First-principles data

## trigonal ZnCdSSe in P3m1, no. 156, under uniaxial strain of +2.4% in the [0001] direction
HSEsol results
calculated minimum direct band gap: 1.447 eV
observed: Cd0.5Zn0.5S0.5Se0.5 (wurtzite, P63mc): band gap = 2.43 eV (film, 300 K, optical transmission)

## HfZrGe2O8 in P2, +3.38% shear strain between [010] and [001]
HSE06@PBE results
calculated minimum direct band gap: 4.874 eV